DFT results

r2SCAN+rVV10 run on TaNb6 (I4/mmm), +2.4% biaxial strain in the (001) plane finished: density of electronic states g(E) within roughly 0.2 eV on either side of the Fermi level = 1.493 states/eV per atom
r2SCAN-L run on Ga (Im-3m) finished: density of electronic states g(E) within roughly 0.2 eV on either side of the Fermi level = 0.410 states/eV per atom, average band velocity magnitude at E_F = 15.82 10⁵ m/s, E − E(Pa-3) = 7.44 meV atom⁻¹
PBEsol run on face-centered cubic nickel, -0.75% uniaxial strain along [111] finished: density of electronic states g(E) within roughly 0.2 eV on either side of the Fermi level = 1.677 states/eV per atom, average band velocity magnitude at E_F = 2.807 10⁵ m/s, spin polarization near the Fermi level = -79.92 %, maximum local spin moment = 0.601 Bohr magnetons, E_strain = 0.674 meV atom⁻¹, uniaxial stress σ (positive in tension) = -2.693 GPa; vs experiment: unstrained Ni (Fm-3m): ordered moment 0.6 μB (for Ni, reduced to saturation at 0 K)
r2SCAN run on HfVSeTe3 (Pm, No. 6) finished: density of electronic states g(E) within roughly 0.2 eV on either side of the Fermi level = 0.355 states/eV per atom, spin polarization near the Fermi level = 44.41 %, maximum local spin moment = 1.784 Bohr magnetons
r2SCAN run on Sn3GeO (Cmcm, No. 63) finished: density of electronic states g(E) within roughly 0.2 eV on either side of the Fermi level = 0.324 states/eV per atom
PBEsol run on Zr4HfSiN2 (P-6m2, No. 187), +2.4% biaxial strain in the (0001) plane, other dimensions held finished: density of electronic states g(E) within roughly 0.2 eV on either side of the Fermi level = 0.636 states/eV per atom, E_strain = 20.27 meV atom⁻¹, average in-plane stress (tensile positive) = 7.880 GPa
LDA run on Hf2RhAu3 (P4mm, No. 99) finished: density of electronic states g(E) within roughly 0.2 eV on either side of the Fermi level = 0.463 states/eV per atom
WC run on Au2CuSbS4 (I-42m, No. 121) finished: density of electronic states g(E) within roughly 0.2 eV on either side of the Fermi level = 0.354 states/eV per atom
PBEsol+SOC run on yttrium monotelluride (P-6m2, No. 187) finished: density of electronic states g(E) within roughly 0.2 eV on either side of the Fermi level = 1.355 states/eV per atom, average band velocity magnitude at E_F = 2.675 10⁵ m/s
SCAN+rVV10 run on IrNi2Cu2 (Imm2) finished: density of electronic states g(E) within roughly 0.2 eV on either side of the Fermi level = 0.950 states/eV per atom, spin polarization near the Fermi level = -24.06 %, maximum local spin moment = 0.620 Bohr magnetons
r2SCAN+SOC run on Sn2HgBi2 (I4/mmm, No. 139) finished: density of electronic states g(E) within roughly 0.2 eV on either side of the Fermi level = 0.368 states/eV per atom
TM run on L12 PtCo3, -0.8% biaxial strain in the (110) plane finished: density of electronic states g(E) within roughly 0.2 eV on either side of the Fermi level = 1.071 states/eV per atom, average band velocity magnitude at E_F = 3.113 10⁵ m/s, spin polarization near the Fermi level = -68.49 %, maximum local spin moment = 1.790 Bohr magnetons
PBEsol run on Sc2OsPd (P4/mmm), on the lattice of Sc2OsNi finished: density of electronic states g(E) within roughly 0.2 eV on either side of the Fermi level = 0.280 states/eV per atom, arithmetic mean of the Voigt and Reuss shear moduli = 81.32 GPa, E_VRH = 214.0 GPa, elastic stiffness c11 = 305.5 GPa, elastic stiffness c12 = 146.5 GPa, elastic stiffness c13 = 134.7 GPa
r2SCAN run on Zr3W2 (I4/mmm, No. 139), -0.8% uniaxial strain along [001] finished: density of electronic states g(E) within roughly 0.2 eV on either side of the Fermi level = 1.397 states/eV per atom, E_strain = 0.329 meV atom⁻¹, uniaxial stress σ (positive in tension) = -0.540 GPa
r2SCAN+D3(BJ) run on Cu3Al5 (C2/m, No. 12), at 16 GPa finished: density of electronic states g(E) within roughly 0.2 eV on either side of the Fermi level = 0.298 states/eV per atom
PBEsol run on V2GaB (P6_3/mmc, No. 194), on the lattice of V2GaC finished: density of electronic states g(E) within roughly 0.2 eV on either side of the Fermi level = 0.319 states/eV per atom, arithmetic mean of the Voigt and Reuss shear moduli = 125.4 GPa, E_VRH = 313.7 GPa, elastic stiffness c11 = 343.5 GPa, elastic stiffness c12 = 137.1 GPa, elastic stiffness c13 = 144.3 GPa
r2SCAN run on BaIrGa2 (P6_3/mmc, No. 194) finished: density of electronic states g(E) within roughly 0.2 eV on either side of the Fermi level = 0.712 states/eV per atom, E − E(Cmcm) = 9.34 meV atom⁻¹
r2SCAN+SOC run on Nb2TaSiGe5 (C2, No. 5), -1.2% biaxial strain in the (001) plane (remark: doubtful) finished: density of electronic states g(E) within roughly 0.2 eV on either side of the Fermi level = 0.361 states/eV per atom
PBEsol run on CdZr3S (Cmcm, No. 63) finished: density of electronic states g(E) within roughly 0.2 eV on either side of the Fermi level = 0.904 states/eV per atom, arithmetic mean of the Voigt and Reuss shear moduli = 35.46 GPa, E_VRH = 96.61 GPa, Voigt-Reuss-Hill Poisson ratio ν_VRH = 0.362, longitudinal sound speed in the polycrystalline material = 4.898 km/s, shear sound speed (polycrystalline) = 2.277 km/s
r2SCAN run on TaAu2 (Cmmm) finished: density of electronic states g(E) within roughly 0.2 eV on either side of the Fermi level = 0.914 states/eV per atom
HSE06 run on Sr2Ir (C2/m, No. 12) finished: density of electronic states g(E) within roughly 0.2 eV on either side of the Fermi level = 0.450 states/eV per atom, arithmetic mean of the Voigt and Reuss shear moduli = 14.16 GPa, E_VRH = 36.11 GPa, E − E(Fm-3m) = -69.05 meV atom⁻¹, Voigt-Reuss-Hill Poisson ratio ν_VRH = 0.275, longitudinal sound speed in the polycrystalline material = 2.686 km/s
HSE06 run on Mn3Ge (Pm-3n) finished: density of electronic states g(E) within roughly 0.2 eV on either side of the Fermi level = 0.456 states/eV per atom, spin polarization near the Fermi level = 22.87 %, maximum local spin moment = 4.135 Bohr magnetons; vs experiment: Mn3Ge (D0_19, P63/mmc): ordered moment 2.4 μB (for Mn, 77 K, composition Mn3.4Ge)
vdW-DF3-opt2 run on TiPt2S2Se4 (P-3m1, No. 164), +2% biaxial strain in the (0001) plane finished: density of electronic states g(E) within roughly 0.2 eV on either side of the Fermi level = 0.386 states/eV per atom
PBEsol run on Ta2W4Mo (R-3m, No. 166), +1.2% uniaxial strain along [0001] finished: density of electronic states g(E) within roughly 0.2 eV on either side of the Fermi level = 0.386 states/eV per atom, E_strain = 2.036 meV atom⁻¹, uniaxial stress σ (positive in tension) = 3.232 GPa